| crystal | space group | case | method | remark | result | experiment |
|---|---|---|---|---|---|---|
| ordered Cd0.25Hg0.25Zn0.5S | Cm | at 6 GPa | vdW-DF | - | V/N 22.6 Å3/atom | - |
| Sc6InN7 | Immm | - | LDA | - | lattice parameter along the a axis 3.162 Å; cell parameter along the b axis 4.462 Å; c 22.06 Å; crystallographic density Dx 5.149 g/cm³; average nearest-neighbor distance 2.206 Å; minimum distance from N to its nearest neighbors 2.178 Å | - |
| Hf4Cr2BN | P-3m1 | - | PBE | - | average DOS within approximately ±0.2 eV of the Fermi level 0.874 states/eV per atom; spin polarisation of the electronic states near the Fermi level 6.04 %; largest single-site spin moment (m_max) 2.389 μB | - |
| CuMnO2 | C2/m | -0.75% uniaxial strain along [010] | SevenNet-l3i5 (machine-learned potential) | - | V/N 12.1 Å3/atom | unstrained CuMnO2 (C2/m): volume = 11.38 Å³/atom (diffraction) |
| LiLa2FeO6 | R-3 | -2.4% biaxial strain in the (0001) plane | PBEsol | - | hole effective mass (harmonic mean over directions) 1.091 m_0; largest single-site spin moment (m_max) 2.259 μB; strain energy Es 9.887 meV atom⁻¹; mean in-plane stress (negative in compression) -5.870 GPa | - |
| YSc2InN4 | R-3m | - | r2SCAN | - | VRH shear modulus G 123.4 GPa; modulus of elasticity (Hill average) 305.1 GPa; C11 377.4 GPa; C12 109.0 GPa; C13 94.30 GPa | - |
| AlCu | R-3m | - | PET-MAD-S 1.6 (machine-learned potential) | - | ΔE (vs. P-1 phase) 116.5 meV atom⁻¹ | - |
| WPt | P4/mmm | - | PBEsol | - | lowest zone-center optical phonon frequency (negative if imaginary) 111.3 cm⁻¹ | - |
| WGe2SiO8 | Cmm2 | - | r2SCAN | - | heat of formation -1.99 eV atom⁻¹ | - |
| ordered PbZr0.5Ti0.5O3 | I4mm | (001) biaxial strain, ε = -2.4% | LDA | - | computed minimum vertical band gap 2.760 eV | - |
| AgMnTaO4 | P4322 | - | r2SCAN | - | largest single-site spin moment (m_max) 4.550 μB | - |
| Cu2O | Pn-3m | +2% [110] uniaxial strain | PBEsol | - | computed minimum vertical band gap 0.505 eV | unstrained Cu2O (Pn-3m): band gap = 2.0 eV (bulk) |
| half-Heusler TaFeSb | - | - | PBE | - | heat of formation -0.27 eV atom⁻¹ | - |
| ordered Ge0.5Si0.5O2 | P63 | at 12 GPa | PBE | - | CBM effective mass 0.52 m_0 | - |
| Ba2RuNbO6 | P4/mmm | - | MACE-MPA-0 (machine-learned potential) | - | C44 76.66 GPa | - |
| matlockite-type BiOCl | - | at 8 GPa | r²SCAN+D3(BJ) | - | V/N 16.8 Å3/atom | BiOCl (P4/nmm) at ambient pressure: volume = 18.49 Å³/atom (293 K, diffraction) |
| ordered Cd0.4Zn0.6S0.8Se0.2 | R3m | - | r2SCAN | - | computed energy gap 1.69 eV | - |
| HfVN2 | P-6m2 | - | PBEsol | - | average DOS within approximately ±0.2 eV of the Fermi level 0.433 states/eV per atom; ⟨vF⟩ 3.343 10⁵ m/s; VRH shear modulus G 157.4 GPa; modulus of elasticity (Hill average) 401.5 GPa; C11 512.2 GPa; C12 184.6 GPa | - |
| K3BrI2 | P-3m1 | - | WC | - | heat of formation -1.83 eV atom⁻¹ | - |
| BaAl2Si2 | Pnma | - | LDA | - | average DOS within approximately ±0.4 eV of the Fermi level 0.147 states/eV per atom | - |
| Sc2GeSiO7 | Cm | at 8 GPa | PBE0 | - | computed energy gap 7.42 eV | - |
| In2GaAlN4 | Cm | - | PBE | - | hole effective mass (harmonic mean over directions) 0.227 m_0 | - |
| zinc-blende CdTe | F-43m | - | PBEsol | doubtful | εs 12.4 | static permittivity = 10.2 (zincblende, 300 K) |
| ordered Ta1.5Nb0.5O5 | Cm | (100) biaxial strain, ε = +1.5% | PET-OMat-S (machine-learned potential) | - | V/N 14.4 Å3/atom | - |
| ordered Ge0.25Si0.75 | P3m1 | (0001) biaxial strain, ε = -1.2% | Tersoff (force field) | - | V/N 20.3 Å3/atom | - |
| Bi5SbS9 | - | two-dimensional (2D) nanosheet, +3% in-plane biaxial strain | PBE | - | computed energy gap 0.68 eV | - |
| KTiPBr | R3m | - | r2SCAN | - | total magnetic moment per atom 0.25 μB/atom | - |
| CoNiGeSi | Pm | +2% [001] uniaxial strain | MACE-MPA-0 (machine-learned potential) | - | V/N 12.7 Å3/atom | - |
| TiSiC2 | Cm | (001) biaxial strain, ε = -0.8% | PBE | - | lattice parameter along the a axis 36.57 Å; cell parameter along the b axis 3.183 Å; c 5.642 Å; crystallographic density Dx 3.543 g/cm³; average nearest-neighbor distance 1.925 Å; minimum distance from C to its nearest neighbors 1.854 Å | - |
| ordered In0.5Al0.5Sb | R3m | - | PET-OMat-S (machine-learned potential) | - | V/N 33.2 Å3/atom | - |
| MgZnSi2O6 | Pmc21 | - | PBE | - | V/N 8.5 Å3/atom | - |
| MgZnCu | Imma | - | PBE | - | average DOS within approximately ±0.2 eV of the Fermi level 0.243 states/eV per atom | - |